## orthorhombic Ni3PdSi4 (Amm2)
HSE06 results
density of states within about 0.2 eV of the Fermi energy: 0.199 states/eV per atom

## TlGaPAs (R3m), on the lattice of InGaPAs
r2SCAN results
density of states within about 0.2 eV of the Fermi energy: 0.022 states/eV per atom

## tetragonal In2Nb5V (I4/mmm)
mBEEF results
density of states within about 0.2 eV of the Fermi energy: 0.591 states/eV per atom

## Ru4GeSi (P4/mmm)
LDA results
density of states within about 0.2 eV of the Fermi energy: 1.244 states/eV per atom

## cubic AlCu2Ni (F-43m), at the lattice parameters of PtCu2Al
AM05 results
density of states within about 0.2 eV of the Fermi energy: 0.441 states/eV per atom
Fermi-surface average of v_F: 7.641 10⁵ m/s
maximum spin magnetic moment on a single atom: 0.000 μ_B

## orthorhombic AgCuSn (Amm2)
PBEsol results
density of states within about 0.2 eV of the Fermi energy: 0.328 states/eV per atom
Fermi-surface average of v_F: 9.676 10⁵ m/s
isotropically averaged Drude plasma energy: 7.593 eV
directionally averaged resistivity–mean free path product: 9.879 10⁻¹⁶ Ω m²

## β1-Mg3Nd
HSE06 results
density of states within about 0.2 eV of the Fermi energy: 1.677 states/eV per atom
spin polarisation of the electronic states near the Fermi level: 63.10 %
maximum spin magnetic moment on a single atom: 3.727 μ_B
expt.: ordered moment = 1.3 μB (for Nd, 2 K, neutron diffraction)

## tetragonal F5HgRb2 (P4/mmm)
r2SCAN results
density of states within about 0.2 eV of the Fermi energy: 0.684 states/eV per atom

## CaLa (P-6m2)
r2SCAN results
density of states within about 0.2 eV of the Fermi energy: 1.526 states/eV per atom
Fermi-surface average of v_F: 2.484 10⁵ m/s
isotropically averaged Drude plasma energy: 2.781 eV
free-carrier plasma energy in the ab plane: 2.308 eV
bare c-axis plasma frequency ω_p,c: 3.541 eV
directionally averaged resistivity–mean free path product: 18.14 10⁻¹⁶ Ω m²

## tetragonal Au2InZr3 (P4/mmm)
HSE06 results
density of states within about 0.2 eV of the Fermi energy: 0.735 states/eV per atom
isotropic shear modulus μ (Hill approximation): 36.91 GPa
E_VRH: 100.6 GPa
elastic stiffness constant C11: 136.4 GPa
elastic stiffness constant C12: 118.5 GPa
elastic stiffness constant C13: 103.4 GPa

## rhombohedral C2N2TaZr3 (R-3m), (0001)-plane biaxial strain: -3%
r2SCAN results
density of states within about 0.2 eV of the Fermi energy: 0.286 states/eV per atom
E_strained − E_unstrained: 37.73 meV atom⁻¹
average in-plane stress (tensile positive): -17.36 GPa

## rhombohedral CdMgPd3Si (R3m), ε_[1-100] = +0.8%, uniaxial
HSE06 results
density of states within about 0.2 eV of the Fermi energy: 0.148 states/eV per atom
E_strained − E_unstrained: 0.461 meV atom⁻¹
longitudinal stress in uniaxial tension (+) or compression (−): 1.151 GPa

## tetragonal AuPd2Zn3 (P4/mmm), under an applied pressure of 2.5 GPa
LAK results
density of states within about 0.2 eV of the Fermi energy: 0.301 states/eV per atom

## rhombohedral O2PbV (R-3m), ε_[11-20] = -2%, uniaxial
PBEsol+SOC results
density of states within about 0.2 eV of the Fermi energy: 0.821 states/eV per atom
maximum spin magnetic moment on a single atom: 1.658 μ_B
max. abs. orbital moment on a single atom: 0.049 μ_B

## tetragonal PSiTe2Ti2 (P-4m2)
HSE06+D3(BJ) results
density of states within about 0.2 eV of the Fermi energy: 0.241 states/eV per atom
isotropic shear modulus μ (Hill approximation): 56.12 GPa
E_VRH: 135.2 GPa
elastic stiffness constant C11: 219.9 GPa
elastic stiffness constant C12: 56.27 GPa
elastic stiffness constant C13: 39.94 GPa

## orthorhombic C2N2NbW3 (Pmm2)
r²SCAN-L results
density of states within about 0.2 eV of the Fermi energy: 0.268 states/eV per atom